1. monoclinic HfO2 [P21/c, no. 14]: GGA-PBEsol heat of formation -3.74 eV atom⁻¹; vs experimental value: formation enthalpy = -3.9547 eV/atom (monoclinic, 298 K)
2. tetragonal Br1 Cl2 Cs3 I1 K1 [P4/mmm, no. 123], +1.5% shear strain between [001] and [100]: DFT-LDA CBM effective mass 0.44 m_0
3. orthorhombic Br2 Cu2 Se1 [Pmmm, no. 47], at 1 GPa: r2SCAN+D3(BJ) a 3.685 Å, b 3.632 Å, c lattice constant 9.237 Å, theoretical density 4.914 g/cm3, mean nearest-neighbor separation 2.341 Å, shortest Se–X distance (X in the first shell) 2.358 Å
4. hexagonal Br3 Mn1 Rb1 [P63/mmc, no. 194], no spin: LDA+U (remark: doubtful: it includes the strain energy of another functional's geometry) total energy relative to the ferromagnetically initialized calculation 3166 meV per Mn atom
5. wurtzite GaN, at 1.5 GPa: DFT-LDA computed lowest direct bandgap 2.167 eV; vs experimental value: GaN (wurtzite, P63mc) at ambient pressure: band gap = 3.5 eV
6. MgZnO2 [P4/mmm], +3% biaxial strain in the (001) plane, other dimensions held: GGA-PBEsol elastic strain energy 18.43 meV per atom, direction-averaged in-plane stress σ_ip (positive for tension) 9.806 GPa
7. rhombohedral Al1 Ga1 Mg1 O4 [R3m, no. 160]: r2SCAN meta-GGA hole eff. mass (directional harmonic avg.) 1.138 m_0
8. tetragonal Li1 Ni1 O2 [P4/mmm, no. 123], on the lattice of LiTiO2: LDA+U (remark: doubtful) magnetic moment per atom 0.26 Bohr magnetons per atom
9. W3Mo [P2/m], -1.5% uniaxial strain along [100]: GGA-PBEsol DOS near E_F (about ±0.2 eV) 0.499 states/eV per atom, σ (uniaxial, tension positive) -5.721 GPa
10. C14 Laves phase TiFe2 [P63/mmc]: r2SCAN meta-GGA (remark: doubtful) magnetic moment per atom 1.01 Bohr magnetons per atom
11. tetragonal Nb1 Pb2 Se6 Sn1 [P4/mmm, no. 123]: MACE-MPA-0 (machine-learned potential) heat of formation -0.22 eV atom⁻¹
12. spinel Ge3N4: r2SCAN meta-GGA computed electronic band gap 2.66 eV
13. orthorhombic Au1 H1 O2 [Pnma, no. 62], at 10 GPa: PET-OMat-S (machine-learned potential) relative enthalpy ΔH vs. the Pmn21 polymorph -101.2 meV per atom
14. tetragonal Co9 Ta2 Ti1 [P4/mmm, no. 123]: PET-OMat-S (machine-learned potential) heat of formation -0.25 eV atom⁻¹
15. monoclinic Hf2 N2 O1 [C2/c, no. 15], -3% biaxial strain in the (001) plane: SevenNet-0 (machine-learned potential) volume 12.3 A^3/atom
16. hexagonal Ag4 Ge2 Zr3 [P-62m, no. 189], -2% biaxial strain in the (0001) plane: rVV10 computed electronic band gap 0.00 eV